- BaMg2N2 in P-3m1: DFT (r2SCAN) volume per atom 16 A^3/atom
- Zn3S2Te in I-4m2: DFT (PBEsol) volume per atom 22 A^3/atom
- SiSn in Pnnm: DFT (LDA) volume per atom 26 A^3/atom
- Cu3AsS4 in P-43m, +2.4% biaxial strain in the (001) plane: PET-OMAD-S (machine-learned potential) volume per atom 18 A^3/atom; vs experiment: unstrained Cu3AsS4 (Pmn21): volume 18.37 Å³/atom (diffraction)
- TaRuPtNi in Pmmm: DFT (r2SCAN) volume per atom 14 A^3/atom
- ScGa2N3 in Cmc2_1: DFT (r2SCAN) volume per atom 12 A^3/atom
- Ba5In in P4/mmm: HSE12s volume per atom 58 A^3/atom
- In5P4Sb in I-4m2: LC-ωPBE volume per atom 26 A^3/atom
- SrSiO3 in P2_12_12_1: DFT (r2SCAN) volume per atom 14 A^3/atom; vs experiment: SrSiO3 (C2/c): volume 14.92 Å³/atom (293 K, diffraction)
- Ti2InC in P63/mmc: DFT (r2SCAN) volume per atom 15 A^3/atom
- Pb3CdS2Se2 in R3m, -4.5% uniaxial strain along [11-20]: PET-OMAD-S (machine-learned potential) volume per atom 25 A^3/atom
- Zr5Ag in P4/mmm: MS-PBEl volume per atom 22 A^3/atom
- RuCu in Amm2: hybrid DFT (HSE06) volume per atom 13 A^3/atom
- IF3 in Cmc2_1: HSE06+D3(BJ) volume per atom 18 A^3/atom
- TiNi2In in Fm-3m: SOGGA volume per atom 14 A^3/atom
- open-framework Si (Si24), -1% biaxial strain in the (010) plane: DFT (PBEsol) volume per atom 21 A^3/atom; vs experiment: unstrained Si (Fd-3m): volume 20.02 Å³/atom (300 K, diffraction)
- Ca3ZnO4 in Pm: MACE-MPA-0 (machine-learned potential) volume per atom 16 A^3/atom
- Cu3SbS4 in P-43m, +2.4% uniaxial strain along [111]: PET-OMat-S (machine-learned potential) volume per atom 20 A^3/atom; vs experiment: unstrained Cu3SbS4 (I-42m): volume 19.49 Å³/atom (diffraction)
- SrEuIr4Ge4 in Cmmm: DFT (PBEsol) volume per atom 18 A^3/atom
- Sn4S6SeTe in R3m: B1WC volume per atom 24 A^3/atom
- Cd3S2Se in Immm, at 0.5 GPa: CHGNet 0.3.0 (machine-learned potential) volume per atom 22 A^3/atom
- kesterite Cu2ZnSnS4: DFT (PBEsol) volume per atom 19 A^3/atom; vs experiment: volume 20.02 Å³/atom (293 K, diffraction)
- ZnN6 in C2: r²SCAN+rVV10 volume per atom 14 A^3/atom
- Sr4TeSe3 in R-3m: DFT (PBEsol) volume per atom 31 A^3/atom
- Cs2RbTlCl4 in I4/mmm, -1% uniaxial strain along [001]: hybrid DFT (HSE06) volume per atom 40 A^3/atom
- Al4AsP3 in P3m1: PET-OMat-S (machine-learned potential) volume per atom 22 A^3/atom
- ZnHfN2 in R-3m: r²SCANh volume per atom 11 A^3/atom
- ZrSiS in P4/nmm: DFT (PBEsol) volume per atom 17 A^3/atom; vs experiment: volume 16.86 Å³/atom (diffraction)
- Hf4Ta4SiGe3 in Amm2: MACE-MPA-0 (machine-learned potential) volume per atom 18 A^3/atom
- GaAl4N5 in I4/m, at 4 GPa: DFT (PBEsol) volume per atom 8 A^3/atom
- Si4S7O in P1: hybrid DFT (HSE06) volume per atom 22 A^3/atom
- TaNbV2Al2 in Imm2: r²SCAN+SOC volume per atom 15 A^3/atom